Simulation summary

## RePb2LiO6 (space group Fm-3m, no. 225)
r2SCAN results
enthalpy of formation: -1.65 eV per atom

## ordered MoS0.5SeTe0.5 (space group P3m1, no. 156)
PBE+D3(BJ) results
average volume per atom: 20.0 Å³ per atom

## YLuSi2O7 (space group C2)
PBEsol results
average volume per atom: 12.8 Å³ per atom

## TaLuO4 (space group Cmmm, no. 65)
PBEsol results
direction-averaged hole mass m_h (harmonic mean): 2.179 m0
Hill-averaged shear modulus G_H: 90.81 GPa
isotropic Young's modulus in the Voigt–Reuss–Hill (VRH) scheme: 236.8 GPa

## WMo (space group R-3m)
LAK results
D(E) averaged from about 0.2 eV below to about 0.2 eV above E_F: 0.646 states/eV per atom
Fermi velocity averaged over the Fermi surface: 7.285 10⁵ m/s

## NbW5 (space group Cmmm, no. 65)
PBEsol results
average volume per atom: 16.0 Å³ per atom

## GaSb3Te6 (space group Cm, no. 8)
PBE+D3(BJ) results
average volume per atom: 30.5 Å³ per atom

## Ga3In2AlAs6 (space group P31m, no. 157), [11-20]–[0001] shear strain: +1.5%
HSE06 results
remark: doubtful: the step to a band edge, which was taken from another method's bands, may not hold here
calculated band gap: 0.90 eV

## AlScO3 (space group R3c, no. 161), under biaxial strain of +2% in the (0001) plane
PBE results
out-of-plane strain ε_⊥ for the (0001) orientation: -1.394 %

## ordered Sn0.5Ge0.25Si0.25 (space group Pmm2, no. 25)
PET-MAD-S 1.6 (machine-learned potential) results
average volume per atom: 28.0 Å³ per atom

## Pt (space group Fm-3m)
r2SCAN results
D(E) averaged from about 0.2 eV below to about 0.2 eV above E_F: 1.771 states/eV per atom
Fermi velocity averaged over the Fermi surface: 4.296 10⁵ m/s
Hill-averaged shear modulus G_H: 51.44 GPa
isotropic Young's modulus in the Voigt–Reuss–Hill (VRH) scheme: 145.2 GPa
C11: 332.6 GPa
C12: 245.0 GPa
measured: shear modulus 64 GPa (approximate, depends on sample preparation), Young's modulus 168 GPa (293 K), C11 346.7 GPa (fcc, 298 K), C12 250.7 GPa (cubic, single crystal)

## GaB3N3As (space group Pmm2)
PBE+D3(BJ) results
average volume per atom: 12.3 Å³ per atom

## Al3P2As (space group P3m1, no. 156)
r2SCAN results
average volume per atom: 21.3 Å³ per atom

## NbAs2 (space group C2/m)
rev-vdW-DF2 results
calculated band gap: 0.00 eV
measured: band gap 0 eV (a metal, no gap)

## FeCdTe2 (space group P-4m2, no. 115), under biaxial strain of +3% in the (001) plane
PBE results
lattice parameter a: 4.599 angstrom
lattice constant c: 6.044 angstrom
ρ_calc: 5.501 g cm⁻³
average nearest-neighbor distance: 2.698 angstrom
smallest first-neighbour distance of tellurium: 2.639 angstrom
maximum first-shell bond length around tellurium: 2.875 angstrom

## ordered W0.5Mo0.5Se0.75Te1.25 (space group Pm, no. 6)
optB88-vdW results
D(E) averaged from about 0.4 eV below to about 0.4 eV above E_F: 0.300 states/eV per atom

## ordered MoS1.25Se0.75 (space group Pm, no. 6), under biaxial strain of -0.8% in the (001) plane
PET-MAD-S 1.6+D3(BJ) (machine-learned potential) results
ΔE vs. the undeformed cell: 1.915 meV/atom
average in-plane normal stress (+ tensile, − compressive): -2.067 GPa

## NiPtSi2 (space group Pmc2_1, no. 26), under biaxial strain of -2.25% in the (001) plane
r2SCAN results
average volume per atom: 13.1 Å³ per atom

## AgRbO (space group I4/mmm, no. 139), at the lattice parameters of CsAgO
r2SCAN results
electron effective mass: 0.59 m0

## Al6N5P (space group P3m1, no. 156)
PBEsol results
D(E) averaged from about 0.4 eV below to about 0.4 eV above E_F: 0.095 states/eV per atom

## HgRb2F4 (space group I4/mmm, no. 139), pressurized to 1.5 GPa
AM05 results
electron effective mass: 0.61 m0

## CrCoS2Br2, isolated sheet
PBEsol results
net magnetization: 0.49 μB/atom

## Pb7S2Se5 (space group C2/m, no. 12)
PBEsol results
Pb-site bond length averaged over the 6 nearest neighbours: 3.019 angstrom

## AlScLu2O6 (space group I4/m, no. 87)
MACE-MPA-0 (machine-learned potential) results
enthalpy of formation: -3.43 eV per atom

## FeNa4O3 (space group Cc, no. 9), uniaxially strained by +2% along [001], zero transverse strain
r2SCAN results
remark: doubtful
direction-averaged hole mass m_h (harmonic mean): 2.801 m0

## PbAg2P2O7 (space group P-1, no. 2)
PBE results
calculated smallest direct gap: 2.184 eV

## SiC (space group P-6m2, no. 187)
GFN1-xTB (tight binding) results
D(E) averaged from about 0.2 eV below to about 0.2 eV above E_F: 0.404 states/eV per atom
Fermi velocity averaged over the Fermi surface: 5.701 10⁵ m/s
energy difference ΔE with respect to the zincblende phase: 1372 meV/atom

## alpha-Si3N4, under biaxial strain of +1.6% in the (11-20) plane
PBE results
electron effective mass: 0.46 m0
measured: Si3N4 (amorphous): electron mass 0.5 m_e (film, approximate value)

## ZnSiS3 (space group R3c, no. 161), ε_[0001] = -1%, uniaxial
PBE results
ΔE vs. the undeformed cell: 0.759 meV/atom
uniaxial stress (+ tensile, − compressive): -1.223 GPa

## ordered W0.75Mo0.25S2 (space group Pmm2, no. 25), under biaxial strain of -1% in the (010) plane
PBE+D3(BJ) results
direction-averaged hole mass m_h (harmonic mean): 0.707 m0
ΔE vs. the undeformed cell: 3.487 meV/atom
average in-plane normal stress (+ tensile, − compressive): -3.093 GPa

## ordered BaZr0.5Ti0.5O3 (space group P4/mmm, no. 123), under biaxial strain of -3% in the (001) plane
PET-OMat-S (machine-learned potential) results
average volume per atom: 13.6 Å³ per atom

## Sn3S5Se (space group Cm, no. 8), [100]–[010] shear strain: +1.5%
PBE+D3(BJ) results
electron effective mass: 0.38 m0